DFT results

HSE06 hybrid DFT predicts that Li$_{2}$K$_{2}$STe in P4mm, tetragonal has a volume of 25.7 Å³ per atom.

In experiments on unstrained RbCdCl3 (Pnma), the volume is 26.90 Å³/atom (diffraction). HSE06 hybrid DFT gives rubidium cadmium chloride (RbCdCl$_{3}$) in P6$_{3}$/mmc, hexagonal (biaxially strained by +1.5% in the (10-10) plane) a volume of 30.9 Å³ per atom.

DFT (PBEsol) gives AlRh$_{2}$Si$_{2}$ in P-3m1, trigonal an elastic constant C33 of 364.5 GPa, an elastic constant C44 of 43.29 GPa, a Poisson's ratio (Hill average) of 0.345, a longitudinal speed of sound in a polycrystal of 6.309 km/s, a transverse speed of sound in a polycrystal of 3.072 km/s and an elastic Debye temperature of 422.9 K.

Measurements on CS2 (Cmce) find a highest zone-centre phonon of 1530 cm⁻¹ (ATR infrared). rVV10 gives carbon disulfide (CS$_{2}$) in R-3c, rhombohedral (remark: without LO-TO splitting) a highest zone-center phonon frequency of 1518 cm⁻¹.